## LaSc2Mg3 (space group P4/mmm)
HSE06 results
lowest optical phonon at the zone centre (negative if imaginary): 75.77 cm⁻¹

## Y2CuZn (space group #123)
HSE06 results
density of states within about 0.2 eV of the Fermi level: 0.592 states/eV per atom
mean Fermi velocity: 4.371 10⁵ m/s
shear modulus (Hill average): 36.69 GPa
Young's modulus (Hill average): 92.43 GPa
elastic constant C11: 108.6 GPa
elastic constant C12: 40.32 GPa

## Mg2ZnS3 (space group #193)
PET-OMAD-S (machine-learned potential) results
mean lattice thermal conductivity at 300 K: 4.449 W/(m K)
lattice thermal conductivity across the c axis at 300 K: 3.966 W/(m K)
lattice thermal conductivity along the c axis at 300 K: 5.415 W/(m K)
mean lattice thermal conductivity at 300 K with a single isotope of each element: 4.576 W/(m K)

## beta-HfMo2O8, uniaxial strain ε = +1.5% along [100]
PBEsol results
lowest optical phonon at the zone centre (negative if imaginary): 61.64 cm⁻¹

## YCuHfS4 (space group #74)
PBEsol results
lowest optical phonon at the zone centre (negative if imaginary): 49.88 cm⁻¹

## GaAl3N2P2 (space group P3m1), +1.5% biaxial strain in the (0001) plane
vdW-DF2 results
lowest optical phonon at the zone centre (negative if imaginary): 90.57 cm⁻¹

## Al4Se3SH4 (space group P1)
HSE06+D3(BJ) results
remark: doubtful
hole mass (harmonic mean over directions): 2.303 m_e

## cubic Nb3Sn
PBEsol results
formation energy: -0.22 eV/atom
lab value: NbSn0.3333 (alloy, Pm-3n): formation enthalpy = -21.59 kJ/mol (298 K, Knudsen effusion mass spectrometry at high temperature)

## ZnC4H4Se2S2 (space group #5)
HSE06 results
calculated band gap: 2.98 eV

## PbCd2SeS2 (space group #8)
TPSS results
hole mass (harmonic mean over directions): 1.243 m_e

## HfZrO4 (space group I41/a)
r2SCAN results
density: 8.248 g/cm³
mean distance to the nearest neighbour: 2.061 Å
lattice constant a: 5.076 Å
lattice constant c: 10.43 Å
mean distance from the Zr site to its 4 nearest neighbours: 2.075 Å

## Ba2La2NaAgS6 (space group #38)
HSE06 results
density: 4.505 g/cm³
mean distance to the nearest neighbour: 2.718 Å
lattice constant a: 10.85 Å
lattice constant b: 4.298 Å
lattice constant c: 13.85 Å
mean distance from Ag to its 4 nearest neighbours: 2.562 Å

## MgSbS2I (space group #12)
PBEsol results
mean electron effective mass: 0.34 m_e

## NiPtAg2O4 (space group #10), uniaxial strain ε = -1.5% along [010]
HSE06 results
remark: without LO-TO splitting
highest zone-center phonon frequency: 731 cm-1

## MnFeInGa (space group #47)
LAK results
remark: doubtful: it includes the strain energy of another functional's geometry
formation energy: 0.10 eV/atom

## Hf2ZnCd (space group #123), at the lattice parameters of Hf2ZnIn
r2SCAN results
density of states within about 0.2 eV of the Fermi level: 0.862 states/eV per atom
mean Fermi velocity: 4.004 10⁵ m/s
Drude plasma energy (mean over directions): 5.046 eV
Drude plasma energy (in the basal plane): 5.534 eV
Drude plasma energy (along c): 3.892 eV
resistivity times mean free path, ρλ (mean over directions): 9.634 10⁻¹⁶ Ω m²

## TaSi2 (space group P4/nmm), on the lattice of TaGe2
r2SCAN results
phonon-limited resistivity at 300 K: 44.8 μΩ cm
lab value: unstrained TaSi2 (P6222): resistivity = 46.1 μΩ cm (bulk cast sputtering target)

## CuAgHgSnS4 (space group #82), +0.75% isotropic strain within the (001) plane
PBEsol results
remark: without LO-TO splitting
highest zone-center phonon frequency: 326 cm-1

## HfV5 (space group P-3m1)
PET-MAD-S 1.6 (machine-learned potential) results
formation energy: 0.13 eV/atom

## NaHClBr (space group Cm), -0.75% biaxial strain in the (100) plane
r2SCAN results
remark: doubtful: two programs disagree under PBEsol
shortest distance from Cl to its first shell of neighbours: 1.429 Å
longest distance from Cl to its first shell of neighbours: 1.429 Å

## K2SeS (space group #186)
PBEsol results
remark: without LO-TO splitting
highest zone-center phonon frequency: 356 cm-1

## ZnAlBO4 (space group #82), at a pressure of 12 GPa
r2SCAN results
lattice constant a: 4.419 Å
lattice constant c: 6.772 Å
density: 4.197 g/cm³
mean distance to the nearest neighbour: 1.566 Å
shortest distance from B to its first shell of neighbours: 1.458 Å
longest distance from B to its first shell of neighbours: 1.458 Å

## Ba2Bi2O2Se3 (space group #12)
PBEsol results
bulk modulus: 42 GPa

## SiSe2 (space group I-42d)
PBEsol results
volume: 25.4 Å³/atom
lab value: SiSe2 (Ibam): volume = 28.25 Å³/atom (diffraction)